Simulation summary

Compound	Symmetry	Case	experiment	Theory	Remark	Result
Pb2Zn2S3Se	P3m1	-	-	DFT-r2SCAN	-	volume 27 Å³/atom
MoWO₆	Amm2, No. 38	-	-	HSE06@PBE	-	calculated band gap 3.0 eV
L11 PtCu	R-3m	-	-	DFT-PBEsol	-	volume 13 Å³/atom
CuZnS₂	P3m1, No. 156	-	-	DFT-r2SCAN	without LO-TO splitting	highest zone-center phonon frequency 327 cm-1
Nb₆InPb	Pm3̄, No. 200	(001) in-plane biaxial strain of -3%	-	PET-OMAD-S (machine-learned potential)	-	energy relative to the unstrained cell 26.05 meV/atom; mean in-plane stress, positive in tension -8.071 GPa
Zr₂Ag	I4/mmm, No. 139	ε_[100] = +2%, uniaxial	unstrained Zr2Ag (I4/mmm): a = 3.246, c = 12.004 Å (X-ray powder diffraction)	DFT-PBE	-	lattice constant c 11.92 Å; density 7.433 g/cm³; mean distance to the nearest neighbour 3.037 Å; shortest distance from Ag to its first shell of neighbours 3.037 Å; longest distance from Ag to its first shell of neighbours 3.328 Å; mean transverse strain -0.689 %
In₂AlSbAs₂	I4̄m2, No. 119	-3% biaxial strain in (001), no Poisson relaxation	-	PBE0	-	calculated smallest direct gap 1.310 eV
PdNi₂	C2/c, No. 15	-	-	EAM (force field)	-	volume 12 Å³/atom
KScHf₂O₆	Pmm2, No. 25	-	-	DFT-PBE	-	formation energy -3.1 eV/atom
HfIr₂NiSi₄	Pm, No. 6	+1.6% biaxial strain in (010), no Poisson relaxation	-	PET-MAD-S 1.6 (machine-learned potential)	-	energy relative to the unstrained cell 7.715 meV/atom; mean in-plane stress, positive in tension 5.135 GPa
Ag2MnO2F	P-3m1	-	-	DFT-r2SCAN	-	net magnetic moment 0.7 μB/atom
Ba₄Hf₃ZrO₁₀S₂	P4mm, No. 99	-	-	DFT-PBE	-	mean electron effective mass 0.58 m_e